Calculated properties

Calculations on monoclinic YCBr (C2/m) with r²SCAN yield a phonon-limited resistivity along the most conductive direction at 300 K of 34.89 μΩ cm.

With GGA-PBEsol, we obtain for cubic Zr4BN3 (Pm-3m) a phonon-limited resistivity along the most conductive direction at 300 K of 20.53 μΩ cm, a maximum-to-minimum directional resistivity ratio of 1.00, a ρph(77 K) from Ziman's resistivity formula of 1.69 μΩ cm, a temperature coefficient of resistivity (TCR) due to electron-phonon scattering at 300 K of 0.451 % per K, an electron mean free time in the Drude model at 300 K of 8.5 fs and an unscreened plasma energy ħω_p calculated with the PBEsol functional of 5.30 eV.

Calculations on beta-Nb2N (P-31m) with GGA-PBEsol yield a phonon-limited resistivity along the most conductive direction at 300 K of 22.39 μΩ cm, a maximum-to-minimum directional resistivity ratio of 1.28, a ρph(77 K) from Ziman's resistivity formula of 3.23 μΩ cm, a temperature coefficient of resistivity (TCR) due to electron-phonon scattering at 300 K of 0.389 % per K, an electron mean free time in the Drude model at 300 K of 11.8 fs and an unscreened plasma energy ħω_p calculated with the PBEsol functional of 3.98 eV.

With r²SCAN, we obtain for tetragonal Rh3CuZn4 (I4/mmm) a phonon-limited resistivity along the most conductive direction at 300 K of 4.67 μΩ cm.

With r²SCAN, we obtain for B1 ScS a phonon-limited resistivity along the most conductive direction at 300 K of 31.75 μΩ cm.

Calculations on Ti5N2 (C2/c) with r²SCAN yield a phonon-limited resistivity along the most conductive direction at 300 K of 66.74 μΩ cm.

Experiment gives Ti0.75Sc0.25N (alloy, Fm-3m) a plasma energy of 6.7 eV (film, spectroscopic ellipsometry). Calculations on cubic ScTi3N4 (Pm-3m) with GGA-PBEsol yield a phonon-limited resistivity along the most conductive direction at 300 K of 15.56 μΩ cm, a maximum-to-minimum directional resistivity ratio of 1.00, a ρph(77 K) from Ziman's resistivity formula of 1.07 μΩ cm, a temperature coefficient of resistivity (TCR) due to electron-phonon scattering at 300 K of 0.446 % per K, an electron mean free time in the Drude model at 300 K of 6.6 fs and an unscreened plasma energy ħω_p calculated with the PBEsol functional of 6.88 eV.

Calculations on tetragonal CaScRh2 (P4/mmm) with r²SCAN yield a phonon-limited resistivity along the most conductive direction at 300 K of 3.37 μΩ cm.

Calculations on orthorhombic HoPt (Cmcm) with GGA-PBEsol yield a phonon-limited resistivity along the most conductive direction at 300 K of 9.83 μΩ cm, a maximum-to-minimum directional resistivity ratio of 2.31, a ρph(77 K) from Ziman's resistivity formula of 2.86 μΩ cm, a temperature coefficient of resistivity (TCR) due to electron-phonon scattering at 300 K of 0.343 % per K, an electron mean free time in the Drude model at 300 K of 13.3 fs and an unscreened plasma energy ħω_p calculated with the PBEsol functional of 5.22 eV.

Calculations on hexagonal Sc3GeN2 (P63/mmc) with r²SCAN yield a phonon-limited resistivity along the most conductive direction at 300 K of 23.23 μΩ cm.

Calculations on hexagonal Ti5Ge3 (P63/mcm) with r²SCAN yield a phonon-limited resistivity along the most conductive direction at 300 K of 37.44 μΩ cm.

Calculations on Zr4CN3 (R-3m) with r²SCAN yield a phonon-limited resistivity along the most conductive direction at 300 K of 15.68 μΩ cm.

Calculations on ScMoSi (Pnma) with r²SCAN yield a phonon-limited resistivity along the most conductive direction at 300 K of 21.62 μΩ cm.

Calculations on C16 Zr2Ni (I4/mcm) with GGA-PBEsol yield a phonon-limited resistivity along the most conductive direction at 300 K of 66.36 μΩ cm, a maximum-to-minimum directional resistivity ratio of 1.10, a ρph(77 K) from Ziman's resistivity formula of 11.97 μΩ cm, a temperature coefficient of resistivity (TCR) due to electron-phonon scattering at 300 K of 0.354 % per K, an electron mean free time in the Drude model at 300 K of 6.1 fs and an unscreened plasma energy ħω_p calculated with the PBEsol functional of 3.44 eV.

Calculations on rhombohedral TiNbC2 (R-3m) with r²SCAN yield a phonon-limited resistivity along the most conductive direction at 300 K of 18.11 μΩ cm.

With r²SCAN, we obtain for tetragonal SmNi4As2 (P42/mnm) a phonon-limited resistivity along the most conductive direction at 300 K of 29.23 μΩ cm.